Crystal	Space group	Case	Theory	Remark	Result	experimental value
LiSbS<sub>2</sub>	C2/c, No. 15	+1.6% uniaxial strain along [010], other dimensions held	LDA	doubtful	strain energy per atom 1.513 meV/atom; σ<sub>uniaxial</sub> (tensile > 0) 1.367 GPa	-
ordered WSe<sub>1.25</sub>Te<sub>0.75</sub>	Cm, No. 8	-	PBE+D3(BJ)	-	formation energy -0.36 eV atom⁻¹	-
Pd<sub>5</sub>PtFeMn	Pmmm, No. 47	-	LDA	-	DOS within ~0.2 eV of E<sub>F</sub> 0.728 states/eV per atom; spin polarization ratio near the Fermi energy -7.08 %; largest on-site spin moment 3.849 Bohr magnetons	-
Na2CuGe2O6	P21/c	-	PBE	-	formation energy -1.53 eV atom⁻¹	-
alpha-LaB<sub>3</sub>O<sub>6</sub>	-	+2.4% biaxial strain in the (001) plane, other dimensions held	HSE06@PBE	-	calculated lowest direct bandgap 7.699 eV	-
rock-salt LaTe	Fm-3m, No. 225	-	LDA	-	DOS within ~0.2 eV of E<sub>F</sub> 0.571 states/eV per atom; average Fermi velocity 8.259 10⁵ m/s	-
V<sub>4</sub>Ni<sub>3</sub>MgO<sub>12</sub>	C2/m, No. 12	-	PBE+U	-	formation energy -2.04 eV atom⁻¹	-
Ta2Nb2CN3	I4/mmm	at 10 GPa	PBEsol	-	V/N 10.3 Å^3/atom	-
CdK<sub>4</sub>As<sub>2</sub>	R-3m, No. 166	-	PBEsol	-	V/N 37.6 Å^3/atom	volume 38.42 Å³/atom (diffraction)
Ba3GeSe4	P4/mmm	-	PET-OMAD-S (machine-learned potential)	-	V/N 32.4 Å^3/atom	-
Sc<sub>5</sub>N<sub>4</sub>P	R-3m, No. 166	+3% biaxial strain in the (11-20) plane	MACE-MPA-0 (machine-learned potential)	-	strain energy per atom 23.03 meV/atom; mean in-plane stress σ<sub>∥</sub> (positive = tensile) 9.138 GPa	-
Zn2Cd2Se3Te	Pmm2	-	PBE	doubtful	hole eff. mass (directional harmonic avg.) 0.156 m0	-
hexagonal WC	P-6m2	+1% biaxial strain in the (0001) plane	PBEsol	-	DOS within ~0.2 eV of E<sub>F</sub> 0.154 states/eV per atom; average Fermi velocity 5.254 10⁵ m/s; strain energy per atom 5.315 meV/atom; mean in-plane stress σ<sub>∥</sub> (positive = tensile) 8.741 GPa	-
IrVNbHfO<sub>8</sub>	Pmmm, No. 47	-	PBE	-	DOS within ~0.4 eV of E<sub>F</sub> 0.433 states/eV per atom; spin polarization ratio near the Fermi energy 47.16 %; largest on-site spin moment 1.261 Bohr magnetons	-
Sn<sub>3</sub>ZnO<sub>4</sub>	P4mm, No. 99	-	PBE+D3(BJ)	doubtful: the cell is unstable against strain in DFT	elastic stiffness c11 95.76 GPa; elastic stiffness c12 83.76 GPa; elastic stiffness c13 14.08 GPa; elastic stiffness c33 27.55 GPa; elastic stiffness c44 -7.71 GPa	-
InScO<sub>3</sub>	R32, No. 155	+2% biaxial strain in the (0001) plane	PBEsol	-	hole eff. mass (directional harmonic avg.) 2.645 m0; strain energy per atom 9.576 meV/atom; mean in-plane stress σ<sub>∥</sub> (positive = tensile) 6.439 GPa	-